Simulation summary

Calculations on cubic Ge3N4 (space group #220) with DFT-LDA yield a ΔE relative to P63/m of 39.79 meV per atom.
Calculations on YTaO4 (space group P-4m2) (at 10 GPa) with PET-OMAD-S (machine-learned potential) yield a cell volume per atom of 10.7 Å^3/atom. In experiments on YTaO4 (P2/c) at ambient pressure, the volume is 12.22 Å³/atom (diffraction).
With PET-OMat-S+D3(BJ) (machine-learned potential), we obtain for cubic Cs2NaYCl6 (space group #225) a longitudinal wave velocity of the polycrystalline aggregate of 3.304 km s⁻¹, a polycrystalline transverse sound velocity of 1.849 km s⁻¹ and an elastic-constant Debye temperature T_D of 195.4 K.
Calculations on rhombohedral TlSbPBr (space group #160) (-0.8% (0001) biaxial strain) with GGA-PBEsol yield a cell volume per atom of 27.3 Å^3/atom.